Computed values

crystal, space group, theory, atomic volume [Å3/atom], experiment
monoclinic PSe3Y, P2_1/c, r2SCAN+rVV10, 24.6, -
hexagonal Sb4Sc2V3, P6_3/mmc, r2SCAN+rVV10, 21.5, -
double perovskite Ba2MgMoO6, -, DFT (r2SCAN), 13.3, -
monoclinic Hf2O6Sn, P2_1/c, r2SCAN+rVV10, 11.7, -
MnP-type NiSi, Pnma, DFT (r2SCAN), 11.9, volume = 12.15 Å³/atom (diffraction)
YZnGaO4, C2, DFT (r2SCAN), 12.2, -
cubic Cu3Fe2O6, Im-3m, r2SCAN+U, 12.4, -
monoclinic Ca4O5Sn, P2_1/c, DFT (r2SCAN), 15.8, -
orthorhombic Al6Ge, Cmcm, DFT (r2SCAN), 17.1, -
monoclinic MgSi5, P2_1/m, DFT (r2SCAN), 19.9, -
hexagonal BOs4Re5, P-6m2, DFT (r2SCAN), 13.6, -
triclinic FO2V, P1, DFT (r2SCAN), 12.1, -